Compound & Space group & System & Functional & Remark & Result & experiment \\
\hline
InAg & Imma & - & DFT-PBEsol & doubtful & relative energy vs. R$\bar{3}$m ordering 1.513 meV atom⁻¹ & - \\
V$_2$SeTe & C2/m & - & DFT-PBEsol & - & mass per unit volume 7.099 g cm⁻³; average nearest-neighbor distance ⟨d$_{NN}$⟩ 2.530 Å; b 3.772 Å; c 6.451 Å; β angle of the conventional unit cell 118.5 °; ⟨d⟩ from the Te site to its 6 NNs 2.767 Å & - \\
CuAu-type GaInAs$_2$ & - & - & PET-MAD-S 1.6 (machine-learned potential) & - & V/N 25.6 A^3/atom & - \\
In2PAs & P-4m2 & +3.6% shear strain between [110] and [001] & RPBE & without LO-TO splitting & highest-frequency Γ mode without LO–TO splitting 275 cm^-1 & - \\
Al$_2$O$_3$ & Fdd2 & - & HSE03 & - & computed lowest direct bandgap 5.884 eV & Al2O3 (α (corundum), R-3c): band gap 9.0 eV (approximate value) \\
SnCaO$_3$ & Pm$\bar{3}$m & lattice parameters set to PbSnO$_3$ values & PET-MAD-S 1.6 (machine-learned potential) & - & Voigt–Reuss–Hill shear modulus 86.14 GPa; E$_{VRH}$ 212.4 GPa; c$_{11}$ 276.4 GPa; c$_{12}$ 60.34 GPa; c$_{44}$ 73.99 GPa & unstrained SnCaO3 (Pnma): shear modulus 89.3 GPa (powder, ultrasonic interferometry) \\
Ni$_2$PdPtSi$_4$ & Pm & under biaxial strain of -2% in the (100) plane & SCAN & - & DOS near E$_F$ (about ±0.2 eV) 0.254 states/eV per atom & - \\
MoWN$_2$ & P$\bar{3}$m1 & under biaxial strain of +2% in the (0001) plane & DFT-PBEsol & - & DOS near E$_F$ (about ±0.2 eV) 0.434 states/eV per atom; avg. Fermi velocity v$_F$ 7.246 10⁵ m/s; strain-induced change in total energy 16.33 meV atom⁻¹; mean in-plane stress σ$_∥$ (positive = tensile) 13.15 GPa & - \\
TaPb$_2$ScO$_6$ & Pmm2 & -3% uniaxial strain parallel to [100] & DFT-r2SCAN & - & lattice parameter a 3.904 Å; b 8.150 Å; c 4.339 Å; mass per unit volume 8.857 g cm⁻³; average nearest-neighbor distance ⟨d$_{NN}$⟩ 2.035 Å; smallest first-neighbour distance of tantalum 1.836 Å & - \\
Cs2Nb2I3Br3 & Amm2 & - & DFT-PBEsol & doubtful & direction-averaged hole mass m$_h$ (harmonic mean) 1.193 m_e & - \\
La3FeAl2O9 & P4/mmm & +1% uniaxial strain along [001] & DFT-PBEsol & - & DOS near E$_F$ (about ±0.4 eV) 0.181 states/eV per atom; spin polarisation of the electronic states near the Fermi level -54.87 %; maximum local spin moment 2.222 μB; strain-induced change in total energy 0.901 meV atom⁻¹; uniaxial stress (+ tensile, − compressive) 2.843 GPa & - \\
Mg$_2$PbSeTe$_2$ & Imm2 & +2% uniaxial strain parallel to [010] & DFT-r2SCAN & - & V/N 35.5 A^3/atom & - \\
NbYO$_4$ & P2/c & - & AM05 & - & ΔE$_f$ -3.32 eV per atom & - \\
FeCoPtNi & Pmmm & -1.6% uniaxial strain along [001] & EAM (force field) & - & V/N 11.7 A^3/atom & - \\
GePb2O6 & C222 & - & DFT-PBE & - & mass per unit volume 4.741 g cm⁻³; average nearest-neighbor distance ⟨d$_{NN}$⟩ 1.906 Å; lattice parameter a 5.960 Å; b 10.19 Å; c 6.723 Å; ⟨d⟩ from the Pb site to its 4 NNs 2.066 Å & - \\
Nb$_2$BiTaLi$_4$O$_{12}$ & R3 & +1.5% uniaxial strain parallel to [0001] & optB88-vdW & - & direction-averaged hole mass m$_h$ (harmonic mean) 2.242 m_e & - \\